DFT results

With r²SCAN, we obtain for Y₃SiSe₂ [Immm, #71] a formation enthalpy of -1.75 eV atom⁻¹. Calculations on Sr₂ZnS₃ [Pnma, #62] with r²SCAN yield a theoretical density of 3.94 g/cm³, a formation energy ΔE_cp relative to the most competing phases of 36 meV/atom and a cohesive energy E_c of 4.25 eV atom⁻¹. With HSE06, we obtain for BiSbSeBr [R-3m] a calculated smallest direct gap of 0.10 eV. With isotropic Eliashberg theory in r²SCAN, we obtain for L21 Ni₂HfAl a r2SCAN superconducting transition temperature from isotropic Eliashberg theory of 2.7 K. Experimentally, it has a superconducting temperature of 0.74 K.